DFT results

Within MACE-MPA-0 (machine-learned potential), SrPbO3 (Cmcm) is found to have a shear modulus (Hill average) of 50.92 GPa, a Young's modulus (Hill average) of 131.5 GPa and a highest zone-centre vibration of the computed cell of 567.5 cm⁻¹.
As measured, Al (Fm-3m) has a shear modulus of 26.1 GPa (293 K), a Young's modulus of 70 GPa (thin rod), a C11 of 106.8 GPa (single crystal, 298 K, adiabatic), a C12 of 60.9 GPa (fcc, single crystal), a C44 of 28.3 GPa (at room temperature, on a single crystal) and a Poisson's ratio of 0.345 (isotropic). α-aluminum was studied in SevenNet-0 (machine-learned potential), where its shear modulus (Hill average) equals 22.22 GPa, its Young's modulus (Hill average) equals 61.06 GPa, its elastic constant C11 equals 107.2 GPa, its elastic constant C12 equals 67.45 GPa, its elastic constant C44 equals 23.96 GPa and its Poisson's ratio (Hill average) equals 0.374.
Within PET-OMat-S (machine-learned potential), Co3Ni2 (C2/m) is found to have a shear modulus (Hill average) of 95.74 GPa, a Young's modulus (Hill average) of 242.7 GPa, a Poisson's ratio (Hill average) of 0.267, a longitudinal speed of sound in a polycrystal of 5.772 km/s, a transverse speed of sound in a polycrystal of 3.252 km/s and an elastic Debye temperature of 487.4 K.
Within PET-OMat-S (machine-learned potential), ordered InP0.6As0.4 (No. 8) is found to have a shear modulus (Hill average) of 28.89 GPa, a Young's modulus (Hill average) of 73.44 GPa, a Poisson's ratio (Hill average) of 0.271 and a Vickers hardness (empirical estimate) of 4.362 GPa.